First-principles data

## ZrHfS₃Te in Cm, 2D slab, 3-layer
r2SCAN results
remark: doubtful
electron affinity: 5.09 eV

## boron phosphide, 2D slab
HSE06@PBE results
electron affinity: 3.98 eV

## AlGaO₃(112̄0) in R3c, 4.9 Å slab
RPBE results
electron affinity: 4.49 eV

## ZrHfS₄ in C2/m, 2D slab, layer number N = 1
LDA results
electron affinity: 5.51 eV

## Sn₂Hf₂Se₃S₅ in Cm, 2D slab, layer number N = 1
HSE03 results
remark: doubtful
electron affinity: 6.09 eV

## ZnSnTe₂ in R3m, 2D slab, 2-layer
LDA results
remark: doubtful
electron affinity: 4.09 eV

## Si₂CO₂ in I4̄m2, 2D slab, 2-layer
r2SCAN+rVV10 results
electron affinity: 4.23 eV

## TiSc₂SiO₇(010) in Cm, 8.7 Å slab
HSE03 results
electron affinity: 1.87 eV

## alpha-germanium selenide, 2D slab, 3-layer
rev-vdW-DF2 results
electron affinity: 3.85 eV
experiment: GeSe (Pnma): electron affinity 4.27 eV (ionisation energy less the band gap)

## CdGeI₄ in Pm, 2D slab, layer number N = 1
PBE+D3(BJ) results
electron affinity: 3.89 eV

## AlFeF₅(100) in Immm, 3.6 Å slab
PBE results
electron affinity: 4.81 eV

## antifluorite magnesium stannide(110), 14.3 Å slab
r2SCAN results
electron affinity: 3.46 eV

## delafossite silver gallium oxide(112̄0) in R3̄m, 9.0 Å slab
HSE06@PBE results
electron affinity: 4.30 eV

## zinc-blende silicon carbide(110), hydrogen-terminated film, 13.9 Å thick
PBE results
electron affinity: 3.38 eV

## MoWTe₄ in Cm, 2D slab, layer number N = 1
RPBE results
electron affinity: 3.55 eV

## zinc silicon nitride(112̄0) in P3m1, 4.6 Å slab
HSE06@PBE results
electron affinity: 4.06 eV

## zircon lutetium orthovanadate(110), 10.0 Å slab
PBE results
electron affinity: 4.92 eV

## germanium phosphide in C2/m, 2D slab, 2-layer
HSE06@PBE results
electron affinity: 3.90 eV

## NbAlAs₂Br₂ in Pm, 2D slab, 2-layer
PBE+D3(BJ) results
remark: doubtful
electron affinity: 5.16 eV

## InSc₃N₄(112̄0) in R3̄m, 6.4 Å slab
r2SCAN results
electron affinity: 2.86 eV

## brookite (titanium dioxide), (010) surface plane, 13.9 Å slab
PBE results
electron affinity: 5.50 eV
experiment: TiO2 (phase not stated): electron affinity 4.1 eV

## antimony telluride in R3̄m, 2D slab, layer number N = 1
HSE06 results
electron affinity: 4.07 eV

## HZO(001) in P2₁/m, 21.4 Å slab
PBEsol results
remark: doubtful: the cells may differ in a second way, such as a distortion that only some of them made, so their differences needn't come from the stated change
electron affinity: 2.12 eV

## CdSe in Fm-3m, (110) surface, 4.0 Å film
PBEsol results
electron affinity: 4.33 eV
experiment: CdSe (hexagonal, P63mc): electron affinity 4.95 eV

## Ga₂InPSb₂(112̄0) in P3m1, 4.3 Å slab
PBE results
electron affinity: 3.79 eV

## Ba₂S₃(110) in I4₁md, 6.2 Å slab
HSE06 results
electron affinity: 1.85 eV

## Ni₂Ti₂GeSi(100) in Pmn2₁, 3.6 Å slab
LDA results
electron affinity: 4.60 eV

## Sn₂S₃Se in Cm, 2D slab, 4-layer
PBE+D3 results
remark: doubtful
electron affinity: 5.31 eV

## indium monosulfide in P6₃/mmc, 2D slab, 4-layer
PBEsol+D3(BJ) results
electron affinity: 4.83 eV

## Si₃CGe₂(112̄0) in P3m1, 3.6 Å slab
PBE results
electron affinity: 4.34 eV

## Pb3CdTe4 in C2/m, (100) surface, 7.3 Å film
HSE06@PBE results
electron affinity: 3.71 eV

## tellurium-I(0001), 6.0 Å slab
LDA results
electron affinity: 5.07 eV
experiment: Te (P3121): electron affinity 4.6 eV